Simulation summary

Task: estimate the DSH result for MoS2 [P-6m2] (at 2 GPa).
Answer: calculated energy gap 1.43 eV

Q: What does HSE06 give for Sn2ZrS3Te3 [P3m1] (+0.8% uniaxial strain along [11-20])?
A: The calculated energy gap is 0.00 eV.

Q: What does HSE06 give for NaCaLaBr6 [P3] (on the lattice of NaPbLaBr6)?
A: The calculated energy gap is 5.14 eV.

Q: What does WC give for Fe2Pt3Pd2 [C2/m] (spins parallel)?
A: The calculated energy gap is 0.00 eV.

Q: What does PBEsol+DMFT give for PtV2Ge4 [R-3m]?
A: The calculated energy gap is 0.00 eV.

Task: estimate the r²SCAN result for ZrSc5Ru8In2 [P2/m].
Answer: calculated energy gap 0.00 eV

Q: What does PBEsol+DMFT give for BaCo2Ge [P63/mmc] (at 1.5 GPa)?
A: The calculated energy gap is 0.00 eV.

Q: What does HSE06 give for K4NaLiB2P4 [Cm] (at 1 GPa)?
A: The calculated energy gap is 2.53 eV.

Task: estimate the GGA-PBEsol result for Li2SrGeSe4 [I-42m].
Answer: calculated energy gap 1.13 eV

Q: What does GGA-PBEsol give for Ca2CoZnO2S2 [P3m1]?
A: The calculated energy gap is 0.00 eV.

Q: What does rVV10 give for Ba2HfO4 [I4/mmm] (+0.5% biaxial strain in the (110) plane)?
A: The calculated energy gap is 3.31 eV.

Task: estimate the GGA-PBEsol result for ε-Ni3N (-3% uniaxial strain along [11-20], other dimensions held).
Answer: calculated energy gap 0.00 eV

Task: estimate the r²SCAN result for NiPtAu2Ag4 [Pm] (-3% biaxial strain in the (001) plane).
Answer: calculated energy gap 0.00 eV

Q: What does r²SCAN give for NaLiSc2S4 [P3m1] (at 4 GPa)?
A: The calculated energy gap is 1.75 eV.

Q: What does TASK give for TiPt2S6 [R-3]?
A: The calculated energy gap is 1.33 eV.

Q: What does HSE06 give for CsAlS2 [C2/c] (-2.25% uniaxial strain along [010], other dimensions held)?
A: The calculated energy gap is 4.59 eV.

Task: estimate the HSE06 result for CO2 [P42/mnm].
Answer: calculated energy gap 1.84 eV

Task: estimate the r²SCAN result for PbGe4S3Te2 [I4mm] (remark: doubtful: the gap is so narrow that the bands may be crossed or inverted).
Answer: calculated energy gap 0.12 eV

Task: estimate the HSE06@PBE result for CdZnTe2 [R3m] (-1% biaxial strain in the (0001) plane).
Answer: calculated energy gap 1.60 eV

Q: What does GGA-PBEsol give for CsTlTaCl6 [P3m1] (+1.5% biaxial strain in the (0001) plane)?
A: The calculated energy gap is 0.00 eV.

Q: What does HSE06 give for FeAlO4 [P21/c] (on the lattice of RuAlO4)?
A: The calculated energy gap is 0.00 eV.

Task: estimate the HSE06 result for Sr3MoO6 [C2/m] (-2.25% uniaxial strain along [010]).
Answer: calculated energy gap 3.66 eV

Task: estimate the WC result for Cd3Se2Te [P2/m].
Answer: calculated energy gap 0.00 eV

Task: estimate the EV93 result for YAgSn2S4 [P2/m].
Answer: calculated energy gap 0.79 eV

Task: estimate the HSE06 result for Co3PtCu2 [Amm2] (on the lattice of Co3NiCu2).
Answer: calculated energy gap 0.00 eV

Task: estimate the r²SCAN result for WMoO6 [P4/mmm].
Answer: calculated energy gap 0.18 eV

Q: What does TM give for GaB4As3PSb [P1]?
A: The calculated energy gap is 0.88 eV.

Task: estimate the HSE06 result for BaIn [P-1].
Answer: calculated energy gap 0.00 eV

Task: estimate the revTPSS result for ScAs [P63/mmc].
Answer: calculated energy gap 0.00 eV
As measured, ScAs (Fm-3m) has a band gap of 0 eV (metallic, no gap).

Q: What does LDA give for MgAg2SiTe4 [I-42m] (-1.5% uniaxial strain along [110], other dimensions held)?
A: The calculated energy gap is 0.54 eV.

Q: What does HSE06 give for Ge6SnSSe6 [R3m]?
A: The calculated energy gap is 0.40 eV.

Q: What does HISS give for V2Au [C2/m] (+0.5% biaxial strain in the (100) plane)?
A: The calculated energy gap is 0.00 eV.